First-principles data

Within EAM (force field), PdNi$_{3}$ (I4/mmm, no. 139) (remark: without LO-TO splitting) is found to have a highest phonon wavenumber at q = 0 (without LO–TO splitting) of 280 cm-1.

GaTiSi (Cmcm, no. 63) (under 12 GPa pressure) was studied in LDA, where its DOS near E$_{F}$ (about ±0.2 eV) equals 0.463 states/eV per atom.

Within PBEsol, Cd3Hg5S6Se2 (P3m1) is found to have a softest optical mode frequency at q = 0 (negative if unstable) of 14.30 cm-1.

Within PET-MAD-S 1.6+D3(BJ) (machine-learned potential), SiH3I (Pmn21) (on the lattice of SiH3Br) (remark: without LO-TO splitting) is found to have a highest phonon wavenumber at q = 0 (without LO–TO splitting) of 2313 cm-1.

As measured, ScBO3 (R-3c) has a volume of 9.93 Å³/atom (diffraction). calcite-type scandium orthoborate was studied in PBEsol, where its volume per atom equals 10.0 Å³ per atom.

Within r²SCAN, Al$_{4}$Co$_{3}$Ir (P4/mmm, no. 123) is found to have a formation energy of -0.66 eV/atom.

GaZnMg (I4mm, no. 107) was studied in PBEsol, where its softest optical mode frequency at q = 0 (negative if unstable) equals 125.6 cm-1.

As measured, unstrained HfSe2 (1T, P-3m1) has a smallest direct gap of 2.02 eV (reflectivity). 1T-hafnium(IV) selenide (-1.5% strain applied along the [11$\bar{2}$0] axis) was studied in HSE06+D3(BJ), where its calculated smallest valence-to-conduction band gap at the same k-point equals 2.072 eV.